Simulation summary

Calculations on LuInO3 in Pnma, no. 62 with DFT-r2SCAN yield a calculated minimum direct band gap of 3.23 eV.
Calculations on N2O3 in P2_12_12_1, no. 19 with r2SCAN+rVV10 yield a calculated minimum direct band gap of 1.49 eV.
Calculations on TmCrO3 in Pnma with r2SCAN+U (remark: 4f levels left out) yield a calculated minimum direct band gap of 3.08 eV. In experiments on it, the band gap is 3.29 eV (powder, UV-Vis diffuse reflectance).
With DFT-r2SCAN, we obtain for ThOTe in P4/nmm a calculated minimum direct band gap of 1.10 eV and a calculated band gap in the presence of spin-orbit coupling of 0.79 eV. When it is measured, the optical gap is 1.45 eV (at an unstated temperature, by optical absorption, on a single crystal).
Calculations on Ba3Ta6Si4O26 in P-62m, no. 189 with DFT-r2SCAN yield a calculated minimum direct band gap of 3.63 eV and a calculated band gap in the presence of spin-orbit coupling of 3.60 eV.
Calculations on ordered CuIn0.5Ga0.5S2 in I-42m, no. 121 with DFT-r2SCAN yield a calculated minimum direct band gap of 0.59 eV.
Calculations on La4O4S3 in Amm2, no. 38 with DFT-r2SCAN yield a calculated minimum direct band gap of 2.67 eV.
Calculations on HfGeO4 in I4_1/amd, no. 141 with DFT-r2SCAN yield a calculated minimum direct band gap of 5.06 eV and a calculated band gap in the presence of spin-orbit coupling of 5.06 eV.
With r2SCAN+rVV10, we obtain for ordered MgTe0.8Se0.2 in P3m1, no. 156 a calculated minimum direct band gap of 2.44 eV and a calculated band gap in the presence of spin-orbit coupling of 2.18 eV.
With DFT-r2SCAN, we obtain for LiNbWO6 in P-42_1m, no. 113 a calculated minimum direct band gap of 2.92 eV and a calculated band gap in the presence of spin-orbit coupling of 2.84 eV.
Calculations on LaCo3O6 in C2/m, no. 12 with r2SCAN+U yield a calculated minimum direct band gap of 2.86 eV.
Calculations on Cs2CdBr4 in Pnma, no. 62 with r2SCAN+rVV10 yield a calculated minimum direct band gap of 3.84 eV.
With DFT-r2SCAN, we obtain for Ti2O(PO4)2 in P-1, no. 2 a calculated minimum direct band gap of 3.52 eV.
With DFT-r2SCAN, we obtain for Na3AlP2 in Ibam, no. 72 a calculated minimum direct band gap of 2.17 eV.
Calculations on CuRu3O12 in R3c with DFT-r2SCAN yield a calculated minimum direct band gap of 0.06 eV.
With r2SCAN+U, we obtain for AlCrSbO6 in P4_2nm, no. 102 a calculated minimum direct band gap of 0.91 eV and a calculated band gap in the presence of spin-orbit coupling of 0.74 eV.
With DFT-r2SCAN, we obtain for Ba3SrIrO6 in R-3c, no. 167 a calculated minimum direct band gap of 0.17 eV.
With DFT-r2SCAN, we obtain for BaGa4O7 in P63/m a calculated minimum direct band gap of 3.86 eV.
With DFT-r2SCAN, we obtain for BeSO4 in I-4, no. 82 a calculated minimum direct band gap of 8.08 eV.
Calculations on Ba2YCoO5 in P21/c with r2SCAN+U yield a calculated minimum direct band gap of 1.96 eV.
Calculations on BaCu2F8 in C2, no. 5 with DFT-r2SCAN yield a calculated minimum direct band gap of 1.36 eV.
Calculations on spinel CoMn2O4 with r2SCAN+U yield a calculated minimum direct band gap of 1.43 eV.
With DFT-r2SCAN, we obtain for CuGeF6 in P-1, no. 2 a calculated minimum direct band gap of 1.29 eV.
With DFT-r2SCAN, we obtain for CsSbO2 in C2/c, no. 15 a calculated minimum direct band gap of 2.78 eV and a calculated band gap in the presence of spin-orbit coupling of 2.76 eV.